Q: What does PBEsol give for ordered MgTe0.25Se0.25S2.5 (space group P-1)?
A: The formation energy is -0.57 eV atom⁻¹.

Task: estimate the PET-OMat-S (machine-learned potential) result for LaCe$_2$Sn$_3$Bi$_6$ (space group C2/m).
Answer: formation energy -0.49 eV atom⁻¹

Q: What does PBEsol give for BaAg$_2$Al$_2$ (space group P4/nmm)?
A: The formation energy is -0.23 eV atom⁻¹.

Task: estimate the PBEsol result for Sc$_2$Ti$_2$Cu$_8$In$_3$Ga (space group I4/mmm).
Answer: formation energy -0.11 eV atom⁻¹

Q: What does vdW-DF-C09 give for Ga$_4$SiGeTe$_2$ (space group I-4)?
A: The formation energy is -0.14 eV atom⁻¹.

Q: What does MS1 give for Au$_6$InSb (space group P-6m2)?
A: The formation energy is -0.05 eV atom⁻¹.

Q: What does r2SCAN give for Co$_2$Pt$_2$Cu$_3$ (space group R3m)?
A: The formation energy is 0.02 eV atom⁻¹.

Q: What does N12 give for Mg$_5$ZnGa$_6$ (space group Immm) (remark: doubtful: it includes the strain energy of another functional's geometry)?
A: The formation energy is -0.13 eV atom⁻¹.

Task: estimate the LDA result for ScPtZn (space group P-62m).
Answer: formation energy -0.92 eV atom⁻¹

Q: What does PBEsol give for FeRuPd2Ni4B4 (space group Amm2)?
A: The formation energy is -0.15 eV atom⁻¹.

Q: What does LDA give for Nb$_2$AsP (space group Cm) (remark: doubtful: it includes the strain energy of another functional's geometry)?
A: The formation energy is -0.91 eV atom⁻¹.

Q: What does PBEsol give for HfZn$_3$Al$_2$Ga (space group C2/m)?
A: The formation energy is -0.16 eV atom⁻¹.

Task: estimate the PBEsol result for In$_5$P$_4$As (space group I-4).
Answer: formation energy -0.22 eV atom⁻¹

Q: What does PBEsol give for GeSnO$_4$ (space group I4$_1$md)?
A: The formation energy is -1.74 eV atom⁻¹.

Task: estimate the PET-OMat-S (machine-learned potential) result for Ti$_2$Sn (space group Pnma).
Answer: formation energy -0.35 eV atom⁻¹

Task: estimate the r2SCAN result for CaTiS$_3$ (space group I4/mcm).
Answer: formation energy -1.76 eV atom⁻¹

Q: What does r2SCAN give for RhAsS (space group Pmn2$_1$)?
A: The formation energy is -0.73 eV atom⁻¹.

Task: estimate the LAK result for V3Mo5 (space group P4/mmm) (remark: doubtful: it includes the strain energy of another functional's geometry).
Answer: formation energy -0.09 eV atom⁻¹

In the lab, ZrRu (Pm-3m) shows a formation enthalpy of -137 kJ/mol (calorimetry).
Task: estimate the r2SCAN result for ZrRu (space group Cmcm).
Answer: formation energy -0.58 eV atom⁻¹

Task: estimate the rVV10 result for Pd$_3$Te$_3$Se (space group Cm).
Answer: formation energy -0.26 eV atom⁻¹

Task: estimate the TM result for YNbAsO (space group P4/nmm) (remark: doubtful: it includes the strain energy of another functional's geometry).
Answer: formation energy -2.01 eV atom⁻¹

Task: estimate the PBEsol result for Mg$_5$Zn$_2$O$_7$ (space group Immm).
Answer: formation energy -2.37 eV atom⁻¹

Q: What does SevenNet-0 (machine-learned potential) give for Ba$_2$CuSi$_3$ (space group Fmmm)?
A: The formation energy is -0.47 eV atom⁻¹.

Q: What does PET-MAD-S 1.6 (machine-learned potential) give for CaIr$_2$Sn$_2$ (space group P4/nmm)?
A: The formation energy is -0.49 eV atom⁻¹.

Task: estimate the MACE-MPA-0+D3(BJ) (machine-learned potential) result for Sr$_2$Sb$_2$O$_2$Te$_3$ (space group C2/m).
Answer: formation energy -1.48 eV atom⁻¹

Task: estimate the r2SCAN result for Mg2Zn3S5 (space group C2).
Answer: formation energy -1.25 eV atom⁻¹

Task: estimate the rMS-RPBEl result for MnFeCo2As2 (space group Pmc21) (remark: doubtful: it includes the strain energy of another functional's geometry).
Answer: formation energy -0.26 eV atom⁻¹

Task: estimate the PBEsol result for LiAgGa$_2$S$_4$ (space group I-4).
Answer: formation energy -0.79 eV atom⁻¹

Q: What does optB88-vdW give for Ag$_8$Al (space group I4/mmm) (remark: doubtful: it includes the strain energy of another functional's geometry)?
A: The formation energy is -0.03 eV atom⁻¹.

Q: What does PET-MAD-S 1.6+D3(BJ) (machine-learned potential) give for CaIn$_2$Te$_3$S (space group C2)?
A: The formation energy is -0.88 eV atom⁻¹.

Q: What does SevenNet-l3i5+D3(BJ) (machine-learned potential) give for In$_5$P$_3$As$_2$ (space group C2)?
A: The formation energy is -0.19 eV atom⁻¹.

Q: What does PBEsol give for Cr$_8$B$_3$C (space group C2)?
A: The formation energy is -0.33 eV atom⁻¹.